Q: What does DFT-HSE06 give for Co$_3$ZrB (Pm$\bar{3}$m, #221)?
A: The formation energy is -0.1 eV/atom.

Q: What does HSE06+D3 give for orthorhombic Sb$_2$Se$_3$?
A: The lowest optical phonon at the zone centre (negative if imaginary) is 15.09 cm⁻¹.

Task: estimate the SevenNet-l3i5 (machine-learned potential) result for Ti2V2NiZn (I-4m2) (remark: doubtful: it relaxed to a cell whose proportions differ from the given one's by over 8%).
Answer: highest zone-centre vibration of the computed cell 252.0 cm⁻¹ and energy of mixing from Ti4NiZn and V4NiZn in the P4/mmm structure 8.511 meV/atom

Task: estimate the DD-RSH-CAM result for zinc-blende BeS ((111) biaxial strain, ε = -1.5%).
Answer: computed smallest direct gap 7.092 eV

Task: estimate the PET-OMAD-S (machine-learned potential) result for WTaSi$_2$C$_4$ (P3m1, #156).
Answer: shear modulus (Hill average) 83.49 GPa, Young's modulus (Hill average) 222.3 GPa, elastic constant C11 353.8 GPa, elastic constant C12 126.4 GPa, elastic constant C13 147.4 GPa and elastic constant C33 441.2 GPa

Q: What does MACE-MPA-0 (machine-learned potential) give for BeMgGe$_2$As$_4$ (I$\bar{4}$, #82) (remark: without LO-TO splitting)?
A: The highest zone-center phonon frequency is 470 cm-1.

Task: estimate the DFT-PBEsol result for Zn$_4$CaSeTe$_4$ (Imm2, #44).
Answer: lowest optical phonon at the zone centre (negative if imaginary) 13.17 cm⁻¹

Q: What does DFT-PBEsol give for FeAuNi (I4mm)?
A: The elastic constant C12 is 131.6 GPa, the elastic constant C13 is 167.7 GPa, the elastic constant C33 is 225.7 GPa, the elastic constant C44 is 94.91 GPa, the largest spin moment on one atom is 2.763 μB and the Poisson's ratio (Hill average) is 0.352.

Q: What does DFT-HSE06 give for CuAg$_2$SbTe$_4$ (I$\bar{4}$2m, #121)?
A: The volume is 32 Å³/atom.

Q: What does HSE06+D3(BJ) give for Bi4Se2S (R-3m) (at 4.5 GPa)?
A: The computed band gap is 0.0 eV.

Task: estimate the MACE-MPA-0 (machine-learned potential) result for Zn$_2$SrO$_3$ (Immm, #71) (remark: without LO-TO splitting).
Answer: highest zone-center phonon frequency 515 cm-1

Q: What does DFT-PBEsol give for Fe$_3$Se$_4$ (Fd$\bar{3}$m, #227) (remark: not the ground state)?
A: The net magnetic moment is 0.5 μB/atom.
In the lab, Fe3Se4 (C2/m) shows a saturation moment per atom of 0.1671 μB (powder, experimental value quoted from Tewari 2020).

Task: estimate the PET-OMat-S (machine-learned potential) result for MnIrCaSi$_2$ (I$\bar{4}$m2, #119).
Answer: formation energy -0.7 eV/atom

Task: estimate the DFT-HSE06 result for CrZnF$_6$ (R$\bar{3}$, #148).
Answer: volume 13 Å³/atom

Task: estimate the DFT-r2SCAN result for Sr2AuN (R-3m) (remark: doubtful).
Answer: mean electron effective mass 0.24 m_e

Q: What does DFT-PBEsol give for Ni$_2$CuMo (I4/mmm, #139) (same cell size and shape as MoPtNi$_2$)?
A: The density of states within about 0.2 eV of the Fermi level is 1.235 states/eV per atom, the mean Fermi velocity is 1.793 10⁵ m/s, the largest spin moment on one atom is 0.000 μB, the Drude plasma energy (mean over directions) is 3.284 eV, the Drude plasma energy (in the basal plane) is 3.542 eV and the resistivity times mean free path, ρλ (mean over directions) is 10.23 10⁻¹⁶ Ω m².

Task: estimate the PET-MAD-S 1.6+D3(BJ) (machine-learned potential) result for AlYSc$_2$O$_6$ (R$\bar{3}$, #148).
Answer: elastic constant C44 60.12 GPa, Poisson's ratio (Hill average) 0.274, longitudinal speed of sound in a polycrystal 8.021 km/s, transverse speed of sound in a polycrystal 4.476 km/s and elastic Debye temperature 653.9 K

Task: estimate the DFT-r2SCAN result for Cu3In2 (P-3m1) (on the lattice of Ag3In2).
Answer: resistivity times mean free path, ρλ (along c) 16.54 10⁻¹⁶ Ω m²

Q: What does DFT-r2SCAN give for cubic SrF2 (Fm-3m) (started as Pnma)?
A: The density is 4.284 g/cm³, the mean distance to the nearest neighbour is 2.510 Å, the lattice constant a is 5.797 Å and the shortest distance from Sr to another atom is 2.510 Å.
In the lab, SrF2 (Fm-3m) shows a density of 4.24 g/cm³ (theoretical full density) and a = 5.8 Å (300 K).

Q: What does DFT (LDA) give for Zn$_2$MgS$_2$Te (P3m1, #156)?
A: The mean electron effective mass is 0.14 m_e.

Task: estimate the DFT-r2SCAN result for In2B3P5 (Imm2) (on the lattice of Ga2B3P5).
Answer: density of states within about 0.2 eV of the Fermi level 0.051 states/eV per atom

Q: What does DFT-r2SCAN give for GaAl$_2$As$_2$Bi (I$\bar{4}$m2, #119)?
A: The formation energy is -0.3 eV/atom.

Q: What does DFT-HSE06 give for TaTiN (P4/mmm, #123) (remark: doubtful: it includes the strain energy of another functional's geometry)?
A: The formation energy is -1.2 eV/atom.

Q: What does GFN1-xTB (tight binding) give for Si7C (Amm2) (-3% biaxial strain in the (010) plane)?
A: The volume is 18 Å³/atom.

Q: What does r²SCAN+D3(BJ) give for CsZn4P2As (P4/mmm)?
A: The hole mass (harmonic mean over directions) is 0.332 m_e.

Task: estimate the DFT-PBEsol result for PdAuZn (I4mm) (+0.75% biaxial strain in the (001) plane).
Answer: density of states within about 0.2 eV of the Fermi level 0.304 states/eV per atom, mean Fermi velocity 8.642 10⁵ m/s, energy relative to the unstrained cell 0.566 meV/atom and mean in-plane stress, positive in tension 0.519 GPa

Q: What does DFT-r2SCAN give for Cd$_2$GeO$_4$ (C2/m, #12) (remark: doubtful: two programs disagree under PBEsol)?
A: The static dielectric constant is 22.

Q: What does SG4 give for Ga$_2$Ta$_2$ScHf (Imma, #74)?
A: The computed band gap is 0.0 eV.

Task: estimate the TASK result for YScN$_2$ (Pmmm, #47).
Answer: computed band gap 0.9 eV

Q: What does r²SCAN+rVV10 give for RuPd5 (P-62m) (-1.5% uniaxial strain along [11-20])?
A: The energy relative to the unstrained cell is 2.126 meV/atom and the uniaxial stress, positive in tension is -3.051 GPa.

Task: estimate the DFT-r2SCAN result for Ag$_2$P$_2$O$_7$ (C2/m, #12) (+1.12% [001]/[010] shear strain).
Answer: energy relative to the unstrained cell 0.212 meV/atom and shear stress 0.471 GPa

Task: estimate the PET-OMAD-S (machine-learned potential) result for Ba2N2Cl (C2/c).
Answer: formation energy -1.3 eV/atom